Simulation summary

* SnPb₂SeTe₂ [P3̄m1, #164], +2.4% [112̄0] uniaxial strain: r2SCAN meta-GGA volume 32.5 Å³/atom
* ZnS [P6₃/mmc, #194]: PBE+D3(BJ) volume 16.3 Å³/atom; vs experimental value: ZnS (8-layer polytype, P63mc): volume 19.71 Å³/atom (diffraction)
* FeCuBC [Amm2, #38]: GGA-PBEsol (remark: not the ground state) volume 8.0 Å³/atom
* MnFe₂Pd₂Ni₇ [Pmm2, #25], -1.6% [010] uniaxial strain: GGA-PBE volume 12.0 Å³/atom
* tetragonal BaTiO3 [P4mm]: AM05 volume 12.8 Å³/atom; vs experimental value: volume 12.81 Å³/atom (298 K, diffraction)
* Li₂TaNbO₆ [R3, #146], -0.5% (0001) biaxial strain: GGA-PBEsol volume 11.0 Å³/atom
* GeSi2 [C2/m], +3% uniaxial strain along [100]: SevenNet-l3i5 (machine-learned potential) volume 21.8 Å³/atom
* PdAu [R-3m], +0.75% biaxial strain in the (10-10) plane: GGA-PBE volume 16.7 Å³/atom
* Sr₂TeCl₂ [Ibam, #72]: PET-MAD-S 1.6+D3(BJ) (machine-learned potential) volume 38.4 Å³/atom
* ordered Cd₀.₂₅Zn₀.₇₅S [P3m1, #156], +2% (0001) biaxial strain: GGA-PBEsol volume 21.0 Å³/atom
* CaTe [P63/mmc]: MACE-MPA-0 (machine-learned potential) volume 40.2 Å³/atom; vs experimental value: CaTe (Fm-3m): volume 31.93 Å³/atom (diffraction)
* Cs₂Tl₂Br₃F₃ [R3m, #160]: DFT-LDA volume 27.0 Å³/atom
* CdZn₅O₆ [Cm, #8], -4.5% (010) biaxial strain: CHGNet 0.3.0+D3(BJ) (machine-learned potential) volume 12.4 Å³/atom
* TiCrP [P6̄2m, #189], under an applied pressure of 20 GPa: PET-MAD-S 1.6 (machine-learned potential) volume 11.6 Å³/atom; vs experimental value: TiCrP (P-62m) at ambient pressure: volume 12.96 Å³/atom (diffraction)
* SrTiNi₂P₂ [R3m, #160]: vdW-DF-cx volume 17.0 Å³/atom
* In4Al2As3Sb3 [P3m1]: GGA-PBEsol volume 29.6 Å³/atom
* Cd2SSe [R3m], +1% biaxial strain in the (0001) plane: Stillinger-Weber (force field) volume 26.6 Å³/atom
* PtCo₇Ge₇Si [Cm, #8], -2% (010) biaxial strain: PET-OMat-S (machine-learned potential) volume 13.5 Å³/atom
* GeSi₂N₄ [P2₁/m, #11]: PET-OMAD-S+D3(BJ) (machine-learned potential) volume 10.9 Å³/atom
* GeO₂ [P6₃/mmc, #194]: GGA-PBEsol volume 20.8 Å³/atom; vs experimental value: GeO2 (P42/mnm): volume 9.23 Å³/atom (diffraction)
* BaPd₂CSe [P4mm, #99], -1% (100) biaxial strain: DFT-LDA volume 18.2 Å³/atom
* Rb₄CrPtF₁₂ [R3̄m, #166]: PET-OMat-S (machine-learned potential) volume 18.7 Å³/atom
* Sr₂OI₂ [Cmmm, #65]: MACE-MPA-0+D3(BJ) (machine-learned potential) volume 29.4 Å³/atom; vs experimental value: Sr2OI2 (Ibam): volume 31.09 Å³/atom (173 K, diffraction)
* SrPbHf₂O₆ [P4/mmm, #123]: SevenNet-0 (machine-learned potential) volume 14.3 Å³/atom